MgPt3In2 [P-3m1] by r2SCAN+SOC => density of states within about 0.2 eV of the Fermi energy 0.358 states/eV per atom
Si4CGe3 [P3m1] by r2SCAN meta-GGA => density of states within about 0.2 eV of the Fermi energy 0.103 states/eV per atom
NiCu2 [I4/mmm] by AM05 => density of states within about 0.2 eV of the Fermi energy 0.656 states/eV per atom, avg. Fermi velocity v_F 4.502 10⁵ m/s
Ge2Si3C3 [P3m1], +1.5% shear strain between [11-20] and [1-100] by HSE06 hybrid DFT => density of states within about 0.2 eV of the Fermi energy 0.203 states/eV per atom, elastic strain energy 1.228 meV per atom, shear stress σ_s 2.023 GPa
IrRhCu2 [P4mm] by WC => density of states within about 0.2 eV of the Fermi energy 0.872 states/eV per atom, avg. Fermi velocity v_F 3.069 10⁵ m/s
MoN [R3m] by optB88-vdW => density of states within about 0.2 eV of the Fermi energy 0.428 states/eV per atom, avg. Fermi velocity v_F 5.961 10⁵ m/s
CuPt4 [I4/m], +1.6% biaxial strain in the (001) plane by DFT (PBEsol) => density of states within about 0.2 eV of the Fermi energy 1.222 states/eV per atom, elastic strain energy 4.048 meV per atom, mean biaxial stress (tension positive) 2.753 GPa
Au2LiZn4 [R-3m] by r2SCAN meta-GGA => density of states within about 0.2 eV of the Fermi energy 0.271 states/eV per atom
fct FePt by r2SCAN meta-GGA => density of states within about 0.2 eV of the Fermi energy 0.614 states/eV per atom, avg. Fermi velocity v_F 5.367 10⁵ m/s, spin polarisation of the electronic states near the Fermi level -55.03 %, largest on-site spin moment 3.281 μB [expt.: ordered moment 2.8 μB (for Fe, by neutron diffraction, on a bulk sample)]
ZrTaRu2 [Fm-3m] by TM => density of states within about 0.2 eV of the Fermi energy 0.833 states/eV per atom, avg. Fermi velocity v_F 3.938 10⁵ m/s
TiW5Si4 [P4/mmm] by DFT (PBEsol) => density of states within about 0.2 eV of the Fermi energy 0.774 states/eV per atom
ordered Ga0.6In0.4Bi [I-4m2] by optB88-vdW => density of states within about 0.2 eV of the Fermi energy 0.144 states/eV per atom
Ti2TaMo2 [R-3m] by r2SCAN meta-GGA => density of states within about 0.2 eV of the Fermi energy 1.079 states/eV per atom, Drude ħω_p (rms average over x, y and z) 4.036 eV, ab-plane unscreened plasma frequency 3.974 eV, intraband plasma energy for polarisation parallel to the c axis 4.158 eV, directionally averaged resistivity–mean free path product 9.833 10⁻¹⁶ Ω m², basal-plane ρλ 10.07 10⁻¹⁶ Ω m²
HfNbIr4Zn2 [P4/mmm] by DFT-LDA => density of states within about 0.2 eV of the Fermi energy 0.295 states/eV per atom
NbSi4C5 [P3m1] by OFR2 => density of states within about 0.2 eV of the Fermi energy 0.332 states/eV per atom
Ir3In2Al [P4/mmm], +1.2% biaxial strain in the (001) plane by r2SCAN+SOC => density of states within about 0.2 eV of the Fermi energy 0.310 states/eV per atom, elastic strain energy 3.169 meV per atom, mean biaxial stress (tension positive) 2.738 GPa
WRu2Cu [P4/mmm], on the lattice of WPt2Cu by HSE06 hybrid DFT => density of states within about 0.2 eV of the Fermi energy 0.957 states/eV per atom
ordered Sr0.5Ca0.5Br [R-3m], -3% uniaxial strain along [1-100] by BLYP => density of states within about 0.2 eV of the Fermi energy 0.533 states/eV per atom, avg. Fermi velocity v_F 3.296 10⁵ m/s, elastic strain energy 2.111 meV per atom, uniaxial stress (tension positive) -0.512 GPa
K3O4Cl [I4/mmm] by r2SCAN meta-GGA => density of states within about 0.2 eV of the Fermi energy 1.505 states/eV per atom
SbP3 [R32], on the lattice of AsP3 by MN15-L => density of states within about 0.2 eV of the Fermi energy 0.376 states/eV per atom, avg. Fermi velocity v_F 4.154 10⁵ m/s
YScIn6 [P4/mmm] by DFT-LDA => density of states within about 0.2 eV of the Fermi energy 0.548 states/eV per atom
CrNi4 [I4/m] by DFT (PBEsol) => density of states within about 0.2 eV of the Fermi energy 1.262 states/eV per atom, G_VRH 118.0 GPa, Young's modulus E in the Hill approximation 306.2 GPa, elastic stiffness coefficient c11 380.6 GPa, elastic stiffness coefficient c12 166.8 GPa, elastic stiffness coefficient c13 205.9 GPa
Ta3Hg [Pm-3n] by HSE12 => density of states within about 0.2 eV of the Fermi energy 1.159 states/eV per atom
TiCu4Al [Cmmm] by DFT (PBEsol) => density of states within about 0.2 eV of the Fermi energy 0.302 states/eV per atom, G_VRH 59.70 GPa, Young's modulus E in the Hill approximation 158.8 GPa, Poisson's ratio (Hill) 0.330, polycrystalline longitudinal sound velocity 5.686 km s⁻¹, transverse sound velocity v_t of the polycrystalline aggregate 2.864 km s⁻¹